Computed values

compound & space group & case & functional & remark & computed band gap [eV] & measured \\
\hline
scandium gallium nitride ScGa$_2$N$_3$ & P3m1 & - & r2SCAN & - & 2.38 & - \\
α-BeCl$_2$ & Ibam & (100) in-plane biaxial strain of +1% & HSE06 & - & 7.94 & - \\
MgCdSn2O6 & R3 & - & HSE06@PBE & - & 3.11 & - \\
Sn$_5$SiGe$_6$ & P31m & (0001) in-plane biaxial strain of +2% & PW91 & - & 0.00 & - \\
Ti4GaC2Bi & P-6m2 & -0.75% uniaxial strain along [0001] & r2SCAN & - & 0.00 & - \\
lithium tantalum niobium oxide Li$_2$TaNbO$_6$ & R$\bar{3}$ & - & mBJ & - & 3.67 & - \\
TaNbO5 & P21/m & -4.5% biaxial strain in the (001) plane, other dimensions held & PBE0@PBE & - & 4.35 & - \\
cadmium tin sulfide CdSn$_5$S$_6$ & Pm & - & HSEsol & - & 0.95 & - \\
rutile SnO2 & P42/mnm & - & HSE06@PBE & - & 2.72 & band gap = 3.6 eV (rutile, single crystal) \\
potassium lanthanum titanium oxide KLaTi$_2$O$_6$ & P4/mmm & - & PBE & - & 1.97 & - \\
BaSnGe2O7 & Imma & - & r2SCAN+rVV10 & - & 1.48 & - \\
intermetallic TlGaBi$_2$ & P4/mmm & with the lattice vectors of TlInBi$_2$ & SCAN & - & 0.00 & - \\
α-SnO & - & (001) in-plane biaxial strain of -1.6% & LDA & - & 0.00 & unstrained SnO (P4/nmm): band gap = 0.7 eV \\
calcium niobium oxide CaNb$_2$O$_6$ & P4$_2$/mnm & (001) in-plane biaxial strain of -3.6% & HSE06 & - & 3.66 & - \\
tungsten sulfide WS$_2$ & P6$_3$/mmc & (0001) in-plane biaxial strain of +1.2% & MS2 & - & 0.99 & unstrained WS2 (layer-type, P63/mmc): band gap = 1.35 eV \\
CoNiO4 & - & sheet, -2% uniaxial strain along a shortest lattice vector & PBE & - & 0.00 & - \\
TiSiC$_2$ & P3m1 & uniaxially strained by -3% along [0001] & GW (G₀W₀@PBE) & doubtful: the step to a band edge, which was taken from another method's bands, may not hold here & 1.78 & - \\
magnesium tin oxide Mg$_2$SnO$_4$ & Pbam & - & PBE+D3(BJ) & - & 2.75 & - \\
Cs2PbCdCl6 & P4/mmm & - & HSE06@PBE & - & 1.91 & - \\
Sn$_4$SeS$_7$ & - & isolated sheet & HSE06@PBE & - & 2.17 & - \\
Hf3WO8 & Pmmm & +1% biaxial strain in the (001) plane & r2SCAN & - & 0.00 & - \\
SrAl2HfO6 & Imm2 & - & GW (G₀W₀@PBE) & - & 5.99 & - \\
hafnium cobalt iridium antimonide Hf$_4$CoIr$_3$Sb$_4$ & P$\bar{4}$3m & uniaxially strained by -3% along [111] & mBJ & - & 1.04 & - \\
Cd3SeTe2 & C222 & -4.5% biaxial strain in the (100) plane, other dimensions held & PBE & - & 0.16 & - \\